DFT results

barium scandium vanadium oxide Ba2ScVO6 (Fm-3m) by r2SCAN+rVV10 -> density 6.00 g cm⁻³, cohesive energy (E_coh) 6.37 eV atom⁻¹
Cu1 Na5 O2 Te1 (P4/mmm) by r2SCAN, of the electrons alone, at long wavelengths -> index of refraction 1.896, n_max − n_min 0.009
calcium antimonide Ca2Sb (I4/mmm) by r2SCAN+rVV10 -> V/N 31.2 Å^3/atom [lab value: Ca2Sb (I4mm): volume = 30.04 Å³/atom (diffraction)]
radium silver oxide RaAgO2 (P4/mmm) by linear response in r2SCAN -> λep (r2SCAN) 0.37